{"formula": "LaYb2N3", "sg": "P-3m1", "xc": "DFT-r2SCAN", "volumetric mass density [g cm⁻³]": 9.61, "energy above the convex hull of competing phases [meV atom⁻¹]": 72, "cohesive energy [eV atom⁻¹]": 5.21, "DOS at the Fermi level [per eV per atom]": 0.20}
{"formula": "AgInSe2", "sg": "R-3m", "xc": "r2SCAN+rVV10", "computed bandgap energy [eV]": 0.00, "observed": "AgInSe2 (chalcopyrite, I-42d): band gap = 1.2 eV (298 K)"}
{"formula": "Mn4CoSiB2", "sg": "I4/mcm", "case": "double counting: fixed, kelvin: 600", "xc": "r2SCAN+DMFT at 600 K with a fixed double counting, paramagnetic", "computed paramagnetic-phase band gap from dynamical mean-field theory [eV]": 0.0, "largest instantaneous local magnetic moment along one axis from DMFT [μ_B]": 2.17}
{"formula": "HgMn2UO6", "sg": "R3", "xc": "r2SCAN+U+rVV10", "shear modulus [GPa]": 19, "tensile modulus [GPa]": 55}
{"formula": "Hf2ON2", "sg": "P1", "xc": "DFT-HSE06", "formation energy [eV atom⁻¹]": -2.32}
{"formula": "Sr4Y2(Se2)(P2Se6)Se4", "sg": "P2_1", "xc": "DFT-r2SCAN", "volumetric mass density [g cm⁻³]": 4.18, "energy above the convex hull of competing phases [meV atom⁻¹]": 49, "cohesive energy [eV atom⁻¹]": 4.18}
{"formula": "LaNbSn2", "sg": "C2/m", "xc": "DFT-r2SCAN", "volumetric mass density [g cm⁻³]": 7.35, "energy above the convex hull of competing phases [meV atom⁻¹]": 62, "cohesive energy [eV atom⁻¹]": 4.77, "DOS at the Fermi level [per eV per atom]": 0.53}
{"formula": "CaHg2As2", "sg": "P-3m1", "xc": "r2SCAN+rVV10", "bulk elastic modulus [GPa]": 56}
{"formula": "BiNbO4", "sg": "P2_13", "xc": "DFT-HSE06", "computed smallest direct gap [eV]": 5.61, "bandgap calculated with spin–orbit coupling (SOC) [eV]": 4.86, "observed": "BiNbO4 (P-1): band gap = 3.36 eV (powder, diffuse reflectance); BiNbO4 (phase not stated): band gap = 2.6 eV"}
{"formula": "CsCl-type RuSi", "sg": "Pm-3m", "xc": "DFT (LDA)", "cell volume per atom [A^3/atom]": 12.1}
{"formula": "Mg12Cd2Zn4Ni3O21", "sg": "Cm", "xc": "r2SCAN+U", "spin-spiral energy gain over the lowest collinear state [meV per magnetic atom]": 1.0, "spin-spiral rotation angle per unit length [° per nm]": 269, "modulation period of the spiral spin structure [Å]": 13, "spin-spiral turn angle between the closest neighbors that turn, measured from collinear alignment [°]": 83}
{"formula": "Hf2NbO6", "sg": "P2_1/c", "xc": "DFT-r2SCAN", "volumetric mass density [g cm⁻³]": 8.87, "energy above the convex hull of competing phases [meV atom⁻¹]": 22, "cohesive energy [eV atom⁻¹]": 7.47, "DOS at the Fermi level [per eV per atom]": 0.04}